tetragonal Sn3NiSr in I4mm
functional: r2SCAN
ρa(300 K): 20 μΩ-cm
electrical resistivity along the c axis at room temperature: 25 μΩ-cm

tetragonal ordered Ta0.8Nb0.2 in I4/m
functional: r2SCAN
ρa(300 K): 21 μΩ-cm
electrical resistivity along the c axis at room temperature: 17 μΩ-cm

hexagonal Sn2Pd6As in P-62m
functional: PBEsol + SOC
ρa(300 K): 18 μΩ-cm
electrical resistivity along the c axis at room temperature: 17 μΩ-cm

tetragonal Au2Y in I4/mmm
functional: r2SCAN
ρa(300 K): 12 μΩ-cm
electrical resistivity along the c axis at room temperature: 9.1 μΩ-cm

hexagonal La5Sb3Br in P63/mcm
functional: PBEsol + SOC
ρa(300 K): 120 μΩ-cm
electrical resistivity along the c axis at room temperature: 30 μΩ-cm

trigonal Pt2LaSrAs2 in P-3m1
functional: PBEsol + SOC
ρa(300 K): 22 μΩ-cm
electrical resistivity along the c axis at room temperature: 620 μΩ-cm

YGaI in P-3m1
functional: PBEsol + SOC
ρa(300 K): 51 μΩ-cm
electrical resistivity along the c axis at room temperature: 360 μΩ-cm

orthorhombic PtW in Pmma
functional: PBEsol + SOC
ρa(300 K): 19 μΩ-cm
electrical resistivity along the b axis at room temperature: 14 μΩ-cm
electrical resistivity along the c axis at room temperature: 48 μΩ-cm

tetragonal CuSmSb2 in P4/nmm
functional: r2SCAN
ρa(300 K): 15 μΩ-cm
electrical resistivity along the c axis at room temperature: 130 μΩ-cm

tetragonal IrYSi3 in I4mm
functional: PBEsol + SOC
ρa(300 K): 28 μΩ-cm
electrical resistivity along the c axis at room temperature: 26 μΩ-cm

hexagonal NiCrAs in P-62m
functional: PBEsol
ρa(300 K): 130 μΩ-cm
electrical resistivity along the c axis at room temperature: 56 μΩ-cm

orthorhombic Ga4Pt2Ba in Immm
functional: PBEsol + SOC
ρa(300 K): 12 μΩ-cm
electrical resistivity along the b axis at room temperature: 24 μΩ-cm
electrical resistivity along the c axis at room temperature: 28 μΩ-cm

Sc3As2 in Pnma
functional: r2SCAN
ρa(300 K): 220 μΩ-cm
electrical resistivity along the b axis at room temperature: 44 μΩ-cm
electrical resistivity along the c axis at room temperature: 150 μΩ-cm

orthorhombic InCa2N in Cmcm
functional: r2SCAN
ρa(300 K): 66 μΩ-cm
electrical resistivity along the b axis at room temperature: 3000 μΩ-cm
electrical resistivity along the c axis at room temperature: 73 μΩ-cm

orthorhombic Nb2BN in Cmcm
functional: r2SCAN
ρa(300 K): 16 μΩ-cm
electrical resistivity along the b axis at room temperature: 40 μΩ-cm
electrical resistivity along the c axis at room temperature: 26 μΩ-cm

hexagonal HfNi2Sb in P63/mmc
functional: PBEsol + SOC
ρa(300 K): 36 μΩ-cm
electrical resistivity along the c axis at room temperature: 130 μΩ-cm

hexagonal AlPtZr in P-62c
functional: PBEsol + SOC
ρa(300 K): 420 μΩ-cm
electrical resistivity along the c axis at room temperature: 68 μΩ-cm

tetragonal PdLaSi in I41md
functional: r2SCAN
ρa(300 K): 73 μΩ-cm
electrical resistivity along the c axis at room temperature: 110 μΩ-cm

Y2Ni3PdGe4 in P-4m2
functional: r2SCAN
ρa(300 K): 20 μΩ-cm
electrical resistivity along the c axis at room temperature: 30 μΩ-cm

rhombohedral Mo4Ti in R-3m
functional: r2SCAN
ρa(300 K): 6.7 μΩ-cm
electrical resistivity along the c axis at room temperature: 10 μΩ-cm

Ti2SbP in P63/mmc
functional: r2SCAN
ρa(300 K): 34 μΩ-cm
electrical resistivity along the c axis at room temperature: 27 μΩ-cm

hexagonal Mo3Ti3Ge2Si in P-62m
functional: r2SCAN
ρa(300 K): 200 μΩ-cm
electrical resistivity along the c axis at room temperature: 60 μΩ-cm

rhombohedral Mo2W3Nb2 in R-3m
functional: PBEsol + SOC
ρa(300 K): 5.3 μΩ-cm
electrical resistivity along the c axis at room temperature: 6.2 μΩ-cm

tetragonal Pd2Zr in I4/mmm
functional: r2SCAN
ρa(300 K): 13 μΩ-cm
electrical resistivity along the c axis at room temperature: 25 μΩ-cm

NiAs-type ScTe in P63/mmc
functional: r2SCAN
ρa(300 K): 61 μΩ-cm
electrical resistivity along the c axis at room temperature: 28 μΩ-cm

orthorhombic Ru2LaB2 in Fddd
functional: r2SCAN
ρa(300 K): 92 μΩ-cm
electrical resistivity along the b axis at room temperature: 48 μΩ-cm
electrical resistivity along the c axis at room temperature: 47 μΩ-cm

Hf5Ge3 in P63/mcm
functional: r2SCAN
ρa(300 K): 53 μΩ-cm
electrical resistivity along the c axis at room temperature: 23 μΩ-cm
lab value: resistivity = 190 μΩ cm (polycrystal, 293 K, four-probe)